DFT results

1. V3SiC (space group Pnma), (0 0 1) surface plane, 5.6 Å thin film: vdW-DF3-opt2 computed energy band gap 0.0 eV
2. YbNi2B2C (space group I4/mmm), Ge substituting for C, 1 in 5: DFT-r2SCAN (remark: doubtful) DOS within ~0.4 eV of EF 1.499 states/eV per atom
3. SrMg2PtGa, (100) film, about 9 Å thick, with In for the outermost Ga: AM05 DOS within ~0.2 eV of EF 0.535 states/eV per atom
4. ilmenite-type TiNiO3, Cu_Ni defect, 25% Cu doping: PBEsol+DMFT (remark: not the ground state) largest persistent d-electron local moment in the paramagnet 1.844 μ_B, largest instantaneous d-shell moment m_inst 1.891 μ_B
5. Co8N (space group Fm-3m), (111) surface, 4.1 Å film: PBEsol+SOC magnetization M 1.3 Bohr magnetons per atom
6. Pt2Sn3S10 (space group C2/m), atomically thin sheet, 2-layer-thick film: r2SCAN+rVV10 ionization energy 6.6 eV
7. L12 Pb3U, (1 1 1) surface plane, 10.9 Å thin film: DFT-PBEsol (remark: not the ground state; doubtful) DOS within ~0.2 eV of EF 2.114 states/eV per atom, electron spin polarization in an energy window around EF 2.33 %, largest local spin magnetic moment μ_spin 2.510 μ_B
8. ordered LaGa0.5Al3.5 (space group P-4m2): DFT-PBEsol lattice parameter along the a axis 4.316 Å, unit-cell edge length c 11.09 Å
9. ordered Cd0.5Zn0.5Se (space group I-42d), Zn_Cd^× defect, 32-atom host supercell: M06 computed largest Eg near the Fermi energy 2.217 eV, computed occupied-unoccupied gap 2.217 eV; vs lab value: undoped Cd0.5Zn0.5Se (alloy, F-43m): band gap = 2.1 eV (experimental value quoted from Adachi's 2009 compilation)
10. Sn2Rh6Ti3Ge (space group Immm): DFT-r2SCAN enthalpy of formation -0.8 eV per atom
11. Pt6MnY (space group P4/mmm), Zn_Pt defect (next to 4 Mn and 8 Pt), 1 of 24 replaced: DFT-PBEsol DOS within ~0.4 eV of EF 0.695 states/eV per atom, electron spin polarization in an energy window around EF 20.53 %, largest local spin magnetic moment μ_spin 3.814 μ_B
12. A15 SnTa3, Cd_Sn defect, 1 of 8 replaced: DFT-r2SCAN DOS within ~0.4 eV of EF 0.982 states/eV per atom
13. VAg3Se4 (space group P-43m), Va_Se^× defect, 32-atom simulation cell, with respect to the elemental phases: DFT (LDA) (remark: doubtful: it includes the strain energy of another functional's geometry) energy of formation 2.5 eV
14. Sr2CaNAs (space group Imma), P substituting for As, 1 in 8: DFT-HSE06 ΔE_sub 0.4 eV
15. Ta2Zn3O8 (space group C2/c): DFT-HSE06 computed largest Eg near the Fermi energy 5.406 eV, computed occupied-unoccupied gap 5.406 eV; vs lab value: band gap = 4.5 eV (powder, UV-Vis diffuse reflectance)
16. PtBa2LiO6 (space group Fm-3m): DFT-PBEsol DOS within ~0.4 eV of EF 0.697 states/eV per atom